DFT results

- Fe (I4/mmm), +1.6% uniaxial strain along [100]: DFT (LDA) volume 10 Å3/atom; vs measured: unstrained Fe (Im-3m): volume = 11.78 Å³/atom (298 K, diffraction)
- WRuIr2O8 (Cmmm): DFT-PBE volume 11 Å3/atom
- Zn3P2O8 (C2/c), +1.6% uniaxial strain along [010]: PET-OMat-S (machine-learned potential) volume 14 Å3/atom; vs measured: unstrained Zn3P2O8 (C2/c): volume = 12.80 Å³/atom (diffraction)
- ordered ZrSi0.5Ge0.5O4 (Imm2): DFT-PBEsol volume 11 Å3/atom
- RuPt (P4/mmm), -1.6% biaxial strain in the (001) plane: PET-OMAD-S (machine-learned potential) volume 14 Å3/atom
- ordered W0.75Mo0.25SSe (P3m1), -1% biaxial strain in the (0001) plane: PBE+D3(BJ) volume 18 Å3/atom
- FePtNi6 (Pmm2): DFT-PBEsol volume 11 Å3/atom
- ordered Sn0.5Ge0.25Si0.25O2 (Imm2): rigid-ion Morse (force field) volume 10 Å3/atom
- Ga2InN3 (I4/mmm): PET-OMAD-S (machine-learned potential) volume 11 Å3/atom
- WMoO6 (Amm2), +3% uniaxial strain along [010]: DFT-r2SCAN volume 14 Å3/atom
- MnPtSb (F-43m): PET-OMat-S (machine-learned potential) volume 20 Å3/atom; vs measured: volume = 19.86 Å³/atom (diffraction)
- cubic perovskite potassium magnesium fluoride, -1% biaxial strain in the (110) plane: SevenNet-l3i5+D3(BJ) (machine-learned potential) volume 13 Å3/atom; vs measured: unstrained KMgF3 (Pm-3m): volume = 12.67 Å³/atom (diffraction)